{"formula": "PdGeS", "sg": "P213", "xc": "r2SCAN+rVV10", "ΔHf [eV per atom]": -0.5}
{"formula": "Na2PdSn2", "sg": "I41/a, No. 88", "xc": "r2SCAN meta-GGA", "magnetic moment [Bohr magnetons per atom]": 0.0}
{"formula": "Rh2BiSb", "sg": "Pmn21, No. 31", "xc": "r2SCAN meta-GGA", "density ρ [g/cc]": 11.38, "energy above the lowest-energy combination of other phases [meV atom⁻¹]": 14, "cohesive energy (E_coh) [eV per atom]": 4.28, "Fermi-level density of states [per eV per atom]": 0.38}
{"formula": "LaBN", "sg": "Cmcm, No. 63", "xc": "the RPA on formation and cohesion (on PBEsol's orbitals)", "RPA energy of formation ΔEf [eV per atom]": -1.07}
{"formula": "Cs2V4O11", "sg": "Pmm2, No. 25", "xc": "r2SCAN+rVV10", "bulk modulus [GPa]": 37}
{"formula": "KCrTe2", "sg": "R-3m", "xc": "r2SCAN meta-GGA", "theoretical minimum vertical gap between the valence and conduction bands [eV]": 1.11}
{"formula": "Mo2Ni3Ir3", "sg": "P-6m2, No. 187", "xc": "r2SCAN meta-GGA", "average volume per atom [Å³/atom]": 13}
{"formula": "KNi2F5", "sg": "C2/m", "xc": "r2SCAN+rVV10", "average volume per atom [Å³/atom]": 12}
{"formula": "Tl4TeO5", "sg": "P-1, No. 2", "xc": "DD-r2SCANH with spin-orbit coupling", "theoretical band gap [eV]": 2.2}
{"formula": "SrMg3GeN4", "sg": "Cm, No. 8", "xc": "HSE06 hybrid DFT", "theoretical band gap [eV]": 2.4}
{"formula": "NbVB3", "sg": "Cmcm, No. 63", "xc": "r2SCAN meta-GGA", "magnetic moment [Bohr magnetons per atom]": 0.0}
{"formula": "NaTa3O8", "sg": "I-4, No. 82", "xc": "r2SCAN meta-GGA", "magnetic moment [Bohr magnetons per atom]": 0.0}
{"formula": "Li4CoTiO6", "sg": "C2, No. 5", "xc": "r2SCAN+U", "average volume per atom [Å³/atom]": 8}
{"formula": "Mn6Ir2N", "sg": "P4/mmm", "xc": "DFT (PBE)", "density ρ [g/cc]": 11.31, "energy above the lowest-energy combination of other phases [meV atom⁻¹]": 6, "cohesive energy (E_coh) [eV per atom]": 5.06, "Fermi-level density of states [per eV per atom]": 0.57}
{"formula": "CaAgSn", "sg": "P-6m2", "xc": "r2SCAN meta-GGA", "density ρ [g/cc]": 6.01, "energy above the lowest-energy combination of other phases [meV atom⁻¹]": -39, "cohesive energy (E_coh) [eV per atom]": 3.30, "Fermi-level density of states [per eV per atom]": 0.22}
{"formula": "MnSiO3", "sg": "C2221", "xc": "r2SCAN+U", "theoretical minimum vertical gap between the valence and conduction bands [eV]": 3.65}
{"formula": "AgFeSe2", "sg": "Pmc21, No. 26", "xc": "r2SCAN meta-GGA", "ΔHf [eV per atom]": -0.3}
{"formula": "sodium hexafluoroniobate", "sg": "Fm-3m, No. 225", "xc": "r2SCAN meta-GGA", "density ρ [g/cc]": 2.62, "energy above the lowest-energy combination of other phases [meV atom⁻¹]": -47, "cohesive energy (E_coh) [eV per atom]": 4.96}
{"formula": "NiAs-type titanium monoantimonide", "sg": "P63/mmc, No. 194", "xc": "linear response in PBEsol", "electron-phonon mass enhancement parameter λ": 0.33}
{"formula": "Rb2KFeF6", "sg": "P21/c, No. 14", "xc": "r2SCAN+U", "remark": "the magnetic order is undecided", "max. atomic moment [μB]": 4.10, "saturation magnetization [T]": 0.33, "min(E_non-FM) − EFM [meV per magnetic atom]": 0.0}
{"formula": "Mn2FeO4Br", "sg": "P4/nmm, No. 129", "xc": "DFT (PBE)", "magnetic moment [Bohr magnetons per atom]": 0.6}
{"formula": "Gd2OsO7", "sg": "P21, No. 4", "xc": "r2SCAN meta-GGA", "magnetic moment [Bohr magnetons per atom]": 0.0}
{"formula": "In2Se3", "sg": "R3m", "xc": "r2SCAN+rVV10", "ΔHf [eV per atom]": -0.7, "expt.": "formation enthalpy = -275.8 kJ/mol (recommended value from an assessment of experiments)"}
{"formula": "double perovskite Ba2CeBiO6", "sg": "C2/m, No. 12", "xc": "r2SCAN+U", "density ρ [g/cc]": 7.07, "energy above the lowest-energy combination of other phases [meV atom⁻¹]": 32, "Fermi-level density of states [per eV per atom]": 0.41}